Simulation summary

When SrSc₂PbO₆ in P4/mmm (under 9 GPa) is calculated with MACE-MPA-0 (machine-learned potential), the volume is 13.2 Å³/atom.
We ran MACE-MPA-0 (machine-learned potential) on Cs₂Ge₂Cl₃Br₃ in Cm and found that its volume is 37.0 Å³/atom.
When Ni₃GeO₄ in Cm (-2% strain applied along the [001] axis) is calculated with rev-vdW-DF2, the net moment is 0.47 μB/atom.
We ran MEAM (force field) on MnFe2Co4Ni5 in Pmm2 (+0.8% biaxial strain in the (001) plane) and found that its volume is 11.3 Å³/atom.
When Pb₃HfTi₂O₉ in Cmmm is calculated with DFT (PBEsol) (remark: doubtful), the hole mass (harmonic mean over directions) is 0.455 m_e.
When WIr3O8 in P2/m is calculated with PET-OMat-S (machine-learned potential), the bulk modulus is 254 GPa.
When a 2D sheet of SiPH₆F is calculated with r2SCAN meta-GGA (remark: doubtful), the ionization energy is 7.28 eV.
We ran DFT (PBEsol) on Sn2GeSeTe2 in P3m1 (+1% biaxial strain in the (0001) plane) and found that its volume is 28.1 Å³/atom.
When ordered Zr₀.₅Ti₀.₅O₂ in Pc is calculated with DFT-LDA (remark: doubtful), the mean electron mass is 1.76 m_e.
When ordered CdS₀.₅Se₀.₅ in C2 is calculated with DFT (PBEsol), the calculated band gap is 0.67 eV.
We ran r2SCAN+rVV10 on GaAlO3 in Pm-3m and found that its volume is 9.4 Å³/atom.
When HfPtS₄ in P2/m is calculated with PBE+D3(BJ) (remark: without LO-TO splitting), the top optical phonon is 347 cm-1.
We ran PET-OMAD-S+D3(BJ) (machine-learned potential) on ordered In₀.₅Ga₁.₅O₃ in Cm ((001) in-plane biaxial strain of +1.5%, no out-of-plane cell relaxation) and found that its energy relative to the unstrained cell is 5.522 meV/atom and its mean in-plane stress, positive in tension is 5.041 GPa.
We ran vdW-DF on WHfV₂O₈ in Cmmm (FM ordering) and found that its net moment is 0.32 μB/atom.
We ran DFT (PBE) on CsLiMoO₄ in F4̄3m and found that its lattice constant a is 8.521 Å, its density is 3.218 g/cm³ and its mean distance to the nearest neighbour is 2.048 Å.
When 4H-ZnS ((0001)-plane biaxial strain: -0.75%) is calculated with DFT (PBEsol), the mean electron mass is 0.17 m_e. In experiments on unstrained ZnS (phase not stated), the electron mass is 0.28 m_e (at Γ).
We ran HSE06 hybrid DFT on tetragonal PbTiO3 in P4mm (-2.4% biaxial strain in the (001) plane) and found that its calculated smallest direct gap is 3.856 eV.
We ran DFT (PBEsol) on a 2D sheet of In₃GaSe₃S (+1.5% in-plane biaxial strain) and found that its mean electron mass is 0.20 m_e.
When Sb8Te9 in R-3m (-1% uniaxial strain along [11-20]) is calculated with PBE+D3(BJ), the volume is 31.2 Å³/atom. Experiment gives unstrained Sb8Te9 (R-3m) a volume of 31.85 Å³/atom (293 K, diffraction).
When WNb₂VO₈ in Pmmm is calculated with DFT (PBE), the energy of formation is -2.33 eV/atom.
When ordered Sn₀.₂₅Si₀.₇₅ in Pm is calculated with DFT-LDA, the calculated smallest direct gap is 0.239 eV.
We ran PBE+D3(BJ) on W₃MoSe₆Te₂ in Pmm2 (ε = +2% along [001], all other strain components zero) and found that its hole mass (harmonic mean over directions) is 0.986 m_e, its energy relative to the unstrained cell is 4.289 meV/atom and its uniaxial stress, positive in tension is 3.295 GPa.
We ran DFT (PBE) on RuRh in C2/m ((100)-plane biaxial strain: +1.6%) and found that its density of states within about 0.2 eV of the Fermi level is 1.238 states/eV per atom, its mean Fermi velocity is 4.748 10⁵ m/s, its energy relative to the unstrained cell is 13.33 meV/atom and its mean in-plane stress, positive in tension is 9.437 GPa.
When Y3Sc2GaN6 in P3m1 is calculated with PET-OMat-S (machine-learned potential), the shear modulus (Hill average) is 80.60 GPa, the Young's modulus (Hill average) is 208.6 GPa, the elastic constant C11 is 309.7 GPa, the elastic constant C12 is 117.7 GPa, the elastic constant C13 is 80.18 GPa and the elastic constant C33 is 342.2 GPa.
We ran DFT (PBEsol) on CdBeTiPb₂ in P4/nmm and found that its spin polarisation near the Fermi level is -5.06 % and its largest spin moment on one atom is 0.100 μB.
When MnVNP in Cc ((001)-plane biaxial strain: +1.6%) is calculated with DFT (PBEsol) (remark: doubtful: the average over energy may be far from the value at the Fermi level itself, and can even change the other way), the density of states within about 0.4 eV of the Fermi level is 0.795 states/eV per atom.
When PbCdO₂ in Pmma is calculated with vdW-DF-cx (remark: doubtful: it relaxed to a cell whose proportions differ from the given one's by over 8%), the elastic Debye temperature is 226.8 K.
We ran DFT-LDA on Ag₃In in P6̄m2 and found that its density of states within about 0.2 eV of the Fermi level is 0.271 states/eV per atom and its mean Fermi velocity is 11.19 10⁵ m/s.
We ran r2SCAN meta-GGA on V₄P₂O in P6̄m2 (under 10 GPa) and found that its density of states within about 0.2 eV of the Fermi level is 1.024 states/eV per atom.
We ran DFT-LDA on Fe₃CoB₂ in Fmm2 and found that its longest distance from B to its first shell of neighbours is 2.116 Å.
We ran MACE-MPA-0 (machine-learned potential) on MoPb₂ in P6₄22 (-2.25% strain applied along the [11̄00] axis) and found that its energy relative to the unstrained cell is 2.680 meV/atom and its uniaxial stress, positive in tension is -1.824 GPa.
When Sr₂HfSnO₆ in C2/m (under 4.5 GPa) is calculated with WC, the calculated band gap is 4.01 eV.